DFT results

Measurements on unstrained Ba2CdTeO6 (I4/m) find a band gap of 3.3 eV (powder, diffuse reflectance). rhombohedral Ba$_2$CdTeO$_6$ (R$\bar{3}$) (+1.2% biaxial strain in the (0001) plane) was studied in HSE06, where its computed smallest direct gap equals 2.845 eV.
tetragonal In$_2$GaP$_3$ (I$\bar{4}$m2) (at 1 GPa) was studied in r2SCAN, where its computed smallest direct gap equals 1.297 eV.
Within r2SCAN, rhombohedral CdIn$_4$P$_4$Se (R3m) (+1.2% shear strain between [1-100] and [11-20]) is found to have a computed smallest direct gap of 0.828 eV.
RaMgPH (P3m1) (-1% biaxial strain in the (0001) plane) was studied in HSE06, where its computed smallest direct gap equals 3.041 eV, its energy relative to the unstrained cell equals 1.778 meV/atom and its mean in-plane stress, positive in tension equals -1.202 GPa.
Within HSE06, Mg2AgGaTe4 (I-42m) (+4.5% uniaxial strain along [001]) is found to have a computed smallest direct gap of 2.060 eV, an energy relative to the unstrained cell of 5.638 meV/atom and a uniaxial stress, positive in tension of 1.319 GPa.
monoclinic AlScIn$_2$N$_4$ (Cm) was studied in mBJ, where its computed smallest direct gap equals 2.855 eV.
Within rMS-RPBEl, γ-Ge3N4 (Fd-3m) (+2% uniaxial strain along [001]) is found to have a computed smallest direct gap of 2.087 eV.
trigonal MgZn$_5$Se$_4$Te$_2$ (P3m1) was studied in SCAN0, where its computed smallest direct gap equals 2.508 eV.
Within mTASK, monoclinic Cd$_3$In$_2$GaP$_3$Se$_3$ (Cm) (+0.8% biaxial strain in the (010) plane) is found to have a computed smallest direct gap of 1.780 eV.
orthorhombic MgS$_2$ (Pnnm) was studied in HISS+SOC, where its computed smallest direct gap equals 3.680 eV.
Within HSE06, RbK2InCl4 (P2/m) ((001) biaxial strain, ε = +0.75%) is found to have a computed smallest direct gap of 4.417 eV.
tetragonal CsK$_3$H$_4$ (I4/mmm) was studied in HISS, where its computed smallest direct gap equals 3.954 eV.
rhombohedral La$_6$WO$_{12}$ (R$\bar{3}$) was studied in r2SCAN+rVV10, where its computed smallest direct gap equals 3.580 eV.
monoclinic Na$_2$YInO$_4$ (P2/m) (on the lattice of Na2YBiO4) was studied in optB86b-vdW, where its computed smallest direct gap equals 2.037 eV.
Within AM05, tetragonal MgCdS$_2$ (I4$_1$/amd) is found to have a computed smallest direct gap of 1.531 eV.
Within HSE06, Pb5Se4Te (C2/m) (+1.5% uniaxial strain along [001], other dimensions held) is found to have a computed smallest direct gap of 0.918 eV, an energy relative to the unstrained cell of 1.490 meV/atom and a uniaxial stress, positive in tension of 1.043 GPa.
Within HSE06, rhombohedral Na$_4$RaP$_2$ (R$\bar{3}$m) (-3% uniaxial strain along [1-100], other dimensions held) is found to have a computed smallest direct gap of 1.376 eV, an energy relative to the unstrained cell of 5.251 meV/atom and a uniaxial stress, positive in tension of -2.224 GPa.
tetragonal Mg$_2$CdZnSe$_4$ (P$\bar{4}$m2) was studied in r2SCANh, where its computed smallest direct gap equals 2.771 eV.
Within DD-RSH-CAM+SOC, tetragonal Tl$_2$CdZnF$_6$ (P4/mmm) (+2.4% biaxial strain in the (001) plane, other dimensions held) is found to have a computed smallest direct gap of 6.608 eV.
As measured, Ba2OTe (P4/nmm) has an optical gap of 2.93 eV (for light polarised perpendicular to c, at an unstated temperature, by optical absorption, on a thin flake of a single crystal). Within HSE06, tetragonal Ba$_2$OTe (P4/nmm) (+3% shear strain between [001] and [100]) is found to have a computed smallest direct gap of 2.639 eV.
cubic Rb$_2$PdH$_6$ (Fm$\bar{3}$m) (+0.8% uniaxial strain along [110]) was studied in M05-2X, where its computed smallest direct gap equals 6.697 eV.
Within r2SCAN+SOC, triclinic LiAgCdSiSe$_3$Te (P1) is found to have a computed smallest direct gap of 1.373 eV.
Within HSE06, NaAcSbH (P-6m2) is found to have a computed smallest direct gap of 1.215 eV and a hole mass (harmonic mean over directions) of 0.729 m_e.
Within HSE06, trigonal CaInSiH (P3m1) is found to have a computed smallest direct gap of 1.724 eV.
Within HSE06, PbCdSnS3 (P3m1) (+1.5% biaxial strain in the (0001) plane, other dimensions held) is found to have a computed smallest direct gap of 1.024 eV, an energy relative to the unstrained cell of 4.296 meV/atom and a mean in-plane stress, positive in tension of 1.824 GPa.
trigonal La$_3$LuO$_6$ (P3m1) (+1.2% uniaxial strain along [0001]) was studied in HSE06, where its computed smallest direct gap equals 5.481 eV.
Within mBJ, InO (I4/mmm) is found to have a computed smallest direct gap of 1.897 eV.
Within HSE06, tetragonal Cs$_2$GeF$_2$Cl$_4$ (I4/mmm) (+3% biaxial strain in the (001) plane) is found to have a computed smallest direct gap of 4.741 eV.
cubic Ta$_3$NbCo$_4$Ge$_4$ (P$\bar{4}$3m) (-0.5% uniaxial strain along [110]) was studied in HSE12, where its computed smallest direct gap equals 2.151 eV, its energy relative to the unstrained cell equals 0.362 meV/atom and its uniaxial stress, positive in tension equals -1.561 GPa.
Within HSE06, orthorhombic Mg$_3$HgS$_3$Te (Pmm2) is found to have a computed smallest direct gap of 1.716 eV.
When unstrained LuVO4 (I41/amd) is measured, the band gap is 3.79 eV (normal-incidence reflectance maximum). zircon-type LuVO$_4$ (-1.2% uniaxial strain along [001]) was studied in HSE06, where its computed smallest direct gap equals 4.522 eV.
Within HSE06, PbPtO4 (P2/m) (on the lattice of SnPtO4) is found to have a computed smallest direct gap of 2.217 eV.